Task: estimate the GGA-PBEsol result for ordered Ge0.5Si0.5O2 (No. 3) (on the lattice of SnSiO4).
Answer: average electron effective mass 0.53 m0

Task: estimate the GGA-PBE result for ordered Cd0.5Zn0.5Se (No. 115) (remark: without LO-TO splitting).
Answer: maximum zone-center phonon frequency (no LO-TO splitting) 188 cm^-1

Q: What does EAM (force field) give for molybdenum (Mo) (No. 229)?
A: The bulk modulus is 261 GPa.
Experimentally, it has a bulk modulus of 272.5 GPa (298 K, isothermal).

Task: estimate the PET-OMat-S+D3(BJ) (machine-learned potential) result for ZnCd2Cl6 (No. 12).
Answer: lowest ω_opt(Γ) (< 0 if imaginary) 36.36 cm^-1

Q: What does GGA-PBEsol give for Mn2PF (No. 166) (remark: not the ground state)?
A: The crystallographic density D_x is 4.989 g/cm³, the nearest-neighbor distance averaged over all atoms is 2.339 angstrom, the a-axis length is 3.296 angstrom, the c-axis lattice parameter is 16.96 angstrom and the avg. NN distance at the Mn site (6 neighbors) is 2.372 angstrom.

Task: estimate the GGA-PBE result for ZnSn2MgO4 (No. 47) (remark: doubtful: it relaxed to a cell whose proportions differ from the given one's by over 8%).
Answer: average DOS within approximately ±0.2 eV of the Fermi level 0.274 states/eV per atom

Q: What does GGA-PBEsol give for ScBN2 (P3m1)?
A: The static dielectric constant is 35.9.

Q: What does LDA give for 1T-palladium ditelluride?
A: The average DOS within approximately ±0.2 eV of the Fermi level is 0.474 states/eV per atom and the Fermi velocity averaged over the Fermi surface is 6.856 10⁵ m/s.

Task: estimate the GGA-PBEsol result for In3AlP2As2 (Cm) (+2% biaxial strain in the (001) plane, other dimensions held).
Answer: average electron effective mass 0.03 m0

Task: estimate the PET-OMAD-S (machine-learned potential) result for PtInAl (F-43m).
Answer: v_L (polycrystal) 3.957 km s⁻¹, S-wave velocity of the polycrystalline material 1.701 km s⁻¹ and Debye temperature derived from elastic moduli 212.6 K

Task: estimate the GGA-PBE result for ordered Al0.5Ga0.5N (No. 166).
Answer: formation energy per atom -0.57 eV atom⁻¹

Task: estimate the GGA-PBEsol result for PbAl2HfO6 (P4/mmm) (remark: without LO-TO splitting).
Answer: maximum zone-center phonon frequency (no LO-TO splitting) 857 cm^-1

Task: estimate the rev-vdW-DF2 result for quartz (silicon(IV) oxide) (No. 152) (+2% biaxial strain in the (0001) plane).
Answer: calculated lowest direct bandgap 6.392 eV
Experimentally, unstrained SiO2 (P42/mnm) has an optical gap of 8.75 eV (single crystal, 290 K, optical absorption threshold).

Task: estimate the PBE+D3 result for In2O3 (R3m).
Answer: calculated VBM–CBM gap 0.40 eV
As measured, In2O3 (Ia-3) has a band gap of 2.6 eV.

Q: What does GGA-PBEsol give for TiHf2N3 (No. 12)?
A: The average DOS within approximately ±0.4 eV of the Fermi level is 0.339 states/eV per atom.

Task: estimate the LDA result for TiTa3Mo4 (Cmm2).
Answer: average DOS within approximately ±0.2 eV of the Fermi level 0.940 states/eV per atom